Simulation summary

Compound & Space group & Case & Method & Remark & Result & measured \\
\hline
Al5CoNi4 & P3m1 & under biaxial strain of -1.2% in the (0001) plane & DFT-HSE06 & - & average DOS within approximately ±0.2 eV of the Fermi level 0.314 states/eV per atom; spin polarisation in the vicinity of the Fermi level -17.57 %; maximum atom-resolved spin moment 1.806 μB & - \\
Ni3RuSi5V3 & R3m & - & PBEsol+DMFT & - & maximum PM-phase persistent d-shell moment 0.628 μB; max. instantaneous d moment 2.019 μB; effective mass enhancement 1.473 & - \\
Al9NiRu2Ta4 & P4mm & - & DFT-HSE06 & - & theoretical energy gap 0.00 eV & - \\
AlIn3N3Sb & P3m1 & - & DFT (LDA) & doubtful: it includes the strain energy of another functional's geometry & ΔH_f -0.34 eV atom⁻¹ & - \\
CuAu-ordered CuInS2 & P-4m2 & under biaxial strain of -1.6% in the (001) plane & PBE0 & - & theoretical E_g (direct) 1.307 eV; median optical transition energy 6.078 eV & unstrained CuInS2 (I-42d): band gap = 1.5 eV (optical absorption and thermoreflectance) \\
Cl3In & - & 2D form & DFT-HSE06 & - & CBM effective mass 0.73 m_0 & - \\
MnRu & Imma & - & optB86b-vdW & - & average DOS within approximately ±0.2 eV of the Fermi level 1.067 states/eV per atom; Fermi velocity averaged over the Fermi surface 2.865 10⁵ m/s; spin polarisation in the vicinity of the Fermi level 30.91 %; maximum atom-resolved spin moment 3.075 μB & - \\
MgMnTeO6 & P312 & at 6 GPa & DFT (LDA) & not the ground state & total magnetic moment per atom 0.33 μ_B/atom & - \\
Al3Hf2Ti2 & P6/mmm & - & DFT-HSE06 & - & theoretical energy gap 0.00 eV & - \\
Fe3Hf4Mn & P4/mmm & pressure: 2 GPa & DFT-r2SCAN & - & total magnetic moment per atom 0.05 μ_B/atom & - \\
AuCs5O2Te & P4/mmm & - & SevenNet-l3i5 (machine-learned potential) & - & cell volume per atom 40.5 Å^3/atom & - \\
ordered Sc2Al0.5In0.5Si2 & P4/m & sheared by +2.25% between the [110] and [001] axes & DFT (LDA) & - & average DOS within approximately ±0.2 eV of the Fermi level 0.370 states/eV per atom & - \\
HgSe & P63/mmc & - & DFT-HSE06 & doubtful: it includes the strain energy of another functional's geometry & ΔH_f -0.19 eV atom⁻¹ & HgSe (F-43m): formation enthalpy = -0.24 eV/atom (298 K, thermochemical tables) \\
Al3Ir2Mn & P4/mmm & under biaxial strain of -2.4% in the (110) plane & optB86b-vdW & - & average DOS within approximately ±0.2 eV of the Fermi level 0.441 states/eV per atom; spin polarisation in the vicinity of the Fermi level -69.81 %; maximum atom-resolved spin moment 1.443 μB & - \\
O8Pb2Sn3 & C2/m & in the unit cell of Ca2Sn3O8 & DFT-r2SCAN & - & bulk modulus B_0 165 GPa & - \\
As2W & C2/m & - & HISS & - & average DOS within approximately ±0.2 eV of the Fermi level 0.292 states/eV per atom & - \\